We ran HSE06 hybrid DFT on Fe2Cs4S5 (Cm, No. 8) (remark: not the ground state) and found that its largest spin moment on one atom is 3.635 μB.

We ran r2SCAN meta-GGA on CuCrS2 (R3m) (+2% biaxial strain in the (0001) plane) and found that its largest spin moment on one atom is 3.081 μB, its energy relative to the unstrained cell is 6.539 meV/atom and its mean in-plane stress, positive in tension is 3.271 GPa. When unstrained CuCrS2 (R3m) is measured, the ordered moment is 2.37 μB (for Cr, by neutron diffraction).

When VBiPb2O6 (P4/mmm, No. 123) (at 12 GPa) is calculated with HSE06 hybrid DFT (remark: not the ground state), the largest spin moment on one atom is 0.791 μB.

We ran HSEsol on Nd2ZnTiO6 (P4/mmm) and found that its largest spin moment on one atom is 2.872 μB.